Computed values

formula	space group	case	method	remark	calculated electronic band gap [eV]	expt.
Zn4Al	Cmmm	-	HSE06 hybrid DFT	-	0.00	-
In5GaAs3P3	P3m1	-	r2SCAN0	-	1.58	-
CdHgZn5O7	R3m	-	DFT (PBEsol)	-	0.00	-
Ti4Si3Pd	P4/mmm	-	HSE06 hybrid DFT	-	0.00	-
Cr2Mn3Al	P4/mmm	-	HSE06 hybrid DFT	-	0.00	-
KSeO2F	P2_1/m	+1.6% uniaxial strain along [100], other dimensions held	HSE06 hybrid DFT	-	5.22	-
AgBO2	I-42d	-	HSE06 hybrid DFT	-	2.91	-
ordered Mg0.25Cd0.25Zn0.5Te	P3m1	-	B3PW91	-	2.11	-
CuScSe2	I-42d	-	B1WC	-	2.13	-
B2 MnPd	-	-	rev-vdW-DF2	not the ground state	0.00	MnPd (P4/mmm): band gap 0 eV (metallic, no gap)
Ga3PAs2	Cmc2_1	on the lattice of Al3PAs2	PBEsol+D3	-	0.84	-
TiVS2Te2	P-6m2	on the lattice of TiMoS2Te2	r2SCAN+rVV10	-	0.00	-
ordered Zn2Si0.5Ge0.5O4	F-43m	-	PBEsol+U	-	2.47	-
Mg3SOSe	Cc	-	HSE06 hybrid DFT	-	2.71	-
ordered Cd0.25Zn0.75Se	R3m	+2.4% biaxial strain in the (11-20) plane, other dimensions held	DFT (PBEsol)	-	0.57	Cd0.25Zn0.75Se (alloy, F-43m): band gap 2.46 eV (film, 15 K, photoluminescence)
Si5C	P3m1	at 2 GPa	GFN1-xTB (tight binding)	-	0.00	-
AgHfNbO5	C2/c	-	GW (G0W0 from r2SCAN)	-	3.98	-
cristobalite-type PNO	I2_12_12_1	-3% biaxial strain in the (010) plane	DFT-LDA	-	4.82	-
In4AsBi3	R3m	-	r2SCAN+SOC	-	0.00	-
In3Ge	I4/mmm	on the lattice of In3Sn	HSE06 hybrid DFT	doubtful: it relaxed to a cell whose proportions differ from the given one's by over 8%	0.00	-
AlBN2	P-4m2	at 7.5 GPa	HSE06 hybrid DFT	-	4.43	-
MgGeTe2	R-3m	-	r2SCAN meta-GGA	-	0.45	-
Nb3Co2Ga3	P-62m	-	PBEsol+SOC	-	0.00	-
alpha-AgGaO2	R-3m	+1% uniaxial strain along [11-20]	HSE06 hybrid DFT	-	2.00	unstrained AgGaO2 (R-3m): optical gap 2.4 eV (powder, optical onset)
GaBAs2	P3m1	+1.2% biaxial strain in the (0001) plane	HSE03	-	0.60	-
HfZrGeP	R3m	-	HSE06 hybrid DFT	-	0.00	-
K3BP2	C2/c	-	WC	-	1.76	-
Zr3BN	R32	on the lattice of Zr3CN	HSE06 hybrid DFT	-	0.00	-
ordered K0.5Rb0.5AgO2	Amm2	at 7.5 GPa	r2SCAN0	-	3.29	-
ordered WSe1.5Te0.5	P-6m2	-	HSE06+D3(BJ)	-	0.99	-
CaIrNiP2	I-4m2	-	PBEsol+DMFT	-	0.00	-
Zr3CuAu2Ga3Sn3	P-1	-3% biaxial strain in the (010) plane, other dimensions held	HSE06 hybrid DFT	-	0.00	-